Computed values

- BeGeN$_2$ (Cmmm): a calculation of effective masses (r²SCAN on HSE06's structure, without spin-orbit coupling) average hole effective mass 0.89 m_0, electron DOS mass 0.32 m_0, electron effective mass in the lightest direction 0.26 m_0, maximum directional electron effective mass 0.44 m_0, energy separation to the next conduction band at the CBM 1.68 eV, hole density-of-states effective mass 1.66 m_0
- Sr$_2$CdAs$_2$ (Pmmn): a calculation of effective masses (r²SCAN on HSE06's structure, without spin-orbit coupling) average hole effective mass 0.27 m_0, electron DOS mass 0.44 m_0, electron effective mass in the lightest direction 0.12 m_0, maximum directional electron effective mass 1.05 m_0, energy separation to the next conduction band at the CBM 0.26 eV, hole density-of-states effective mass 0.43 m_0
- InSeBr (P3m1): r²SCAN+rVV10, averaged at 300 K average hole effective mass 2.52 m_0
- LiI$_3$ (P4$_2$/m): r²SCAN+D4, averaged at 300 K average hole effective mass 1.51 m_0
- LiSiON (Pca21): r²SCAN, averaged at 300 K average hole effective mass 2.82 m_0
- Na$_3$Ge$_3$AsP$_2$ (R3m): r²SCAN, averaged at 300 K average hole effective mass 0.461 m_0
- Sr2ZrO4 (Pbca): r²SCAN, averaged at 300 K average hole effective mass 4.43 m_0
- BaPb3S4 (Pm-3m): r²SCAN+rVV10, averaged at 300 K average hole effective mass 0.21 m_0
- NaTlCr$_2$O$_8$ (I-4): r²SCAN, averaged at 300 K average hole effective mass 3.15 m_0
- LiBiO$_2$ (P2/c): r²SCAN, averaged at 300 K average hole effective mass 1.48 m_0
- NaYS$_2$ (R-3m): r²SCAN, averaged at 300 K average hole effective mass 1.129 m_0
- Si7PH7 (Pm): r²SCAN+rVV10, averaged at 300 K average hole effective mass 0.37 m_0
- BaSbO$_3$ (Fm-3m): r²SCAN, averaged at 300 K average hole effective mass 0.62 m_0
- WS2 (R3m): a calculation of effective masses (r²SCAN on HSE06+D3's structure, without spin-orbit coupling) average hole effective mass 0.57 m_0, electron DOS mass 1.69 m_0, electron effective mass in the lightest direction 0.42 m_0, maximum directional electron effective mass 0.59 m_0, energy separation to the next conduction band at the CBM 1.41 eV, hole density-of-states effective mass 0.57 m_0 [experiment: WS2 (single layer, P63/mmc): hole mass = 0.4 m_e (monolayer, film, 110 K, ARPES)]
- scacchite (MnCl$_2$): r²SCAN+rVV10, averaged at 300 K average hole effective mass 2.75 m_0
- antiperovskite Sr$_3$SbN: r²SCAN+rVV10, averaged at 300 K average hole effective mass 0.45 m_0
- alpha-SnSe: r²SCAN+rVV10, averaged at 300 K average hole effective mass 0.19 m_0 [experiment: hole mass = 0.15 m_e (orthorhombic, density-of-states)]
- defect chalcopyrite CdGa2Te4 (I-4): r²SCAN+rVV10, averaged at 300 K average hole effective mass 0.58 m_0
- Ba$_2$FeNbO$_6$ (P4/mmm): r²SCAN, averaged at 300 K average hole effective mass 0.70 m_0
- Cd$_5$Zr$_2$S$_4$Cl$_{10}$ (P-3m1): a calculation of effective masses (r²SCAN on HSE06+D3's structure, without spin-orbit coupling) average hole effective mass 3.13 m_0, electron DOS mass 2.26 m_0, electron effective mass in the lightest direction 0.65 m_0, energy separation to the next conduction band at the CBM 0.04 eV, hole density-of-states effective mass 4.78 m_0, hole effective mass in the lightest direction 2.09 m_0
- Na$_2$CrSe$_2$ (Ibam): r²SCAN+rVV10, averaged at 300 K average hole effective mass 5.28 m_0
- Li$_6$CaMg$_2$O$_6$ (R-3): r²SCAN, averaged at 300 K average hole effective mass 2.25 m_0
- HfGeTe$_4$ (Cmc2$_1$): r²SCAN+rVV10, averaged at 300 K average hole effective mass 0.46 m_0
- CdSb$_2$O$_6$ (P-31m): r²SCAN, averaged at 300 K average hole effective mass 4.35 m_0
- cubic double perovskite Ba$_2$YBiO$_6$: a calculation of effective masses (r²SCAN on HSE06's structure, without spin-orbit coupling) average hole effective mass 2.18 m_0, electron DOS mass 1.10 m_0, electron effective mass in the lightest direction 0.52 m_0, maximum directional electron effective mass 0.52 m_0, energy separation to the next conduction band at the CBM 3.80 eV, hole density-of-states effective mass 7.19 m_0
- Ba$_2$LuAsO$_6$ (Fm-3m): a calculation of effective masses (r²SCAN on HSE06's structure, without spin-orbit coupling) average hole effective mass 2.64 m_0, electron DOS mass 0.40 m_0, electron effective mass in the lightest direction 0.41 m_0, maximum directional electron effective mass 0.41 m_0, energy separation to the next conduction band at the CBM 1.44 eV, hole density-of-states effective mass 8.16 m_0
- LaCd$_2$I$_7$ (C2/m): a calculation of effective masses (r²SCAN on HSE06+D3's structure, without spin-orbit coupling) average hole effective mass 2.14 m_0, electron DOS mass 0.95 m_0, electron effective mass in the lightest direction 0.70 m_0, maximum directional electron effective mass 6.86 m_0, energy separation to the next conduction band at the CBM 0.19 eV, hole density-of-states effective mass 3.85 m_0
- Cd$_2$AuAlTe$_4$ (I-42m): r²SCAN+rVV10, averaged at 300 K average hole effective mass 0.58 m_0
- NaMnSb (Cmcm): r²SCAN+rVV10, averaged at 300 K average hole effective mass 0.53 m_0
- GaSeBr (Pca2$_1$): a calculation of effective masses (r²SCAN on HSE06+D3's structure, without spin-orbit coupling) average hole effective mass 1.69 m_0, electron DOS mass 0.36 m_0, electron effective mass in the lightest direction 0.30 m_0, maximum directional electron effective mass 0.44 m_0, energy separation to the next conduction band at the CBM 0.44 eV, hole density-of-states effective mass 2.50 m_0
- Li$_2$CaTa$_2$O$_7$ (I4/mmm): r²SCAN, averaged at 300 K average hole effective mass 2.89 m_0
- Hg$_2$P$_2$Se$_6$ (R-3): a calculation of effective masses (r²SCAN on HSE06+D3's structure, without spin-orbit coupling) average hole effective mass 0.95 m_0, electron DOS mass 0.39 m_0, electron effective mass in the lightest direction 0.13 m_0, maximum directional electron effective mass 2.85 m_0, energy separation to the next conduction band at the CBM 0.65 eV, hole density-of-states effective mass 1.81 m_0